formula	functional	atomic volume [Å^3/atom]	experimental value
cubic double perovskite BiCs₂F₆Na	PBE	20	volume 19.40 Å³/atom (diffraction)